When the (211) surface of B2 HfCo in Pm-3m is calculated with r2SCAN meta-GGA, the surface energy is 2.46 J/m2.

We ran derived from the RPA on the spins' coupling (on r2SCAN+U's orbitals) on cobalt(II) aluminate in Fd-3m, No. 227 and found that its lead of the best antiparallel order over parallel spins by the RPA is 7.9 meV per magnetic atom.

When Li3TbTe3 in R-3, No. 148 is calculated with r2SCAN+rVV10, the bulk modulus is 31 GPa.

We ran r2SCAN meta-GGA on a (1 1 0)-oriented Hf5Te4 surface in I4/m, No. 87 and found that its surface energy is 0.53 J/m2.

We ran HSE06 hybrid DFT on CaAl12Si4O27 in P-3 and found that its calculated band gap is 7.57 eV.

When lithium ditungstate in P-1, No. 2 is calculated with r2SCAN+U, the bulk modulus is 64 GPa.

When Ti3MnB4 in Pm (no spin) is calculated with r2SCAN meta-GGA, the density is 5.14 g/cm³, the cohesive energy is 6.03 eV/atom and the states at Fermi level is 0.308 per eV per atom.

When Li6CuGa2 in R-3m, No. 166 is calculated with r2SCAN meta-GGA, the calculated band gap is 0.00 eV.

When Ca2CdN in Cmcm, No. 63 is calculated with r2SCAN meta-GGA, the density is 3.92 g/cm³, the energy above competing phases is 1 meV/atom, the cohesive energy is 3.24 eV/atom and the states at Fermi level is 0.38 per eV per atom.

When CdAl4As4S in I-4 is calculated with r2SCAN meta-GGA, the energy of formation is -0.62 eV/atom.

When a (2 0 1)-oriented Pt2HfSi surface in Pnma, No. 62 is calculated with r2SCAN meta-GGA, the surface energy is 1.76 J/m2.

When cubic boron monophosphide is calculated with G0W0 with the Wannier-Mott model (from r2SCAN) (remark: with the binding by the Wannier-Mott model), the energy of the lowest direct exciton by G0W0 and the Bethe-Salpeter equation is 4.49 eV.

When Fe2O3 in Ia-3 is calculated with r2SCAN+U, the largest atomic moment is 3.97 μB, the magnetisation is 0.00 T and the lead of parallel spins over the best other order is -126 meV per magnetic atom. In the lab, Fe2O3 (Ia-3) shows an ordered moment of 4.02 μB (for Fe, 10 K, neutron powder diffraction). In the lab, Fe2O3 (maghemite) shows a saturation magnetisation of 0.478 T (300 K).

When AgMgGaSe3 in C222_1, No. 20 is calculated with r2SCAN+rVV10, the volume is 24.9 Å³/atom.

When LiSiBO4 in I-4, No. 82 is calculated with HSE06 hybrid DFT, the calculated band gap is 8.59 eV.

When Rb2CrF5 in Pnma, No. 62 is calculated with r2SCAN+rVV10, the density is 4.21 g/cm³, the energy above competing phases is -34 meV/atom and the cohesive energy is 4.43 eV/atom.